Calculated properties

Task: estimate the rVV10 result for SbS (space group P-3m1) (-0.5% biaxial strain in the (0001) plane).
Answer: theoretical band gap 0.0 eV

Q: What does MGGAC give for La2MnIr4As3 (space group No. 115) (remark: not the ground state)?
A: The net moment is 0.4 μB/atom.

Task: estimate the LDA result for La3Au2Si4 (space group No. 12).
Answer: density of states within about 0.2 eV of the Fermi level 0.477 states/eV per atom

Task: estimate the PBEsol result for ordered Ga0.25In0.25Al0.5N (space group No. 12) (at the lattice parameters of ScInAl2N4).
Answer: elastic Debye temperature 683.8 K

Task: estimate the r2SCAN+D3(BJ) result for NaNbS2 (space group No. 187) ((0001) in-plane biaxial strain of -1%).
Answer: volume 17 Å³/atom
When unstrained NaNbS2 (P63/mmc) is measured, the volume is 17.81 Å³/atom (diffraction).

Task: estimate the LDA result for Mn2RuAuSb2 (space group No. 115).
Answer: net moment 1.2 μB/atom

Q: What does MACE-MPA-0 (machine-learned potential) give for ordered AlP0.5As0.5 (space group No. 31) (uniaxial strain ε = +2.4% along [010])?
A: The volume is 22 Å³/atom.

Q: What does HSE06 give for ordered Ga0.2Al0.8As0.2Sb0.8 (space group No. 44) (at 4 GPa)?
A: The theoretical band gap is 1.4 eV.

Task: estimate the PET-OMat-S (machine-learned potential) result for Cs2LiMnH6 (space group No. 164).
Answer: volume 17 Å³/atom

Q: What does HSE06 give for HfMn2As2 (space group No. 139)?
A: The bulk modulus is 193 GPa.

Task: estimate the r2SCAN result for ordered Cs2Mg0.5Cd0.5Sn (space group No. 8).
Answer: volume 47 Å³/atom

Q: What does SevenNet-0 (machine-learned potential) give for Cr3Al (space group No. 223)?
A: The energy of formation is -0.2 eV/atom.